{"compound": "Cs2Pb2Cl3Br3", "space_group": "Pmmm, No. 47", "method": "PBE+SOC", "computed smallest direct gap [eV]": 0.605, "experimental value": "CsPbBr1.5Cl1.5 (alloy, Pnma): band gap = 2.72 eV"}
{"compound": "SrPbTi2O6", "space_group": "P4/mmm", "method": "r2SCAN+rVV10", "computed band gap [eV]": 2.30, "experimental value": "Pb0.5Sr0.5TiO3 (alloy): optical gap = 3.55 eV (film)"}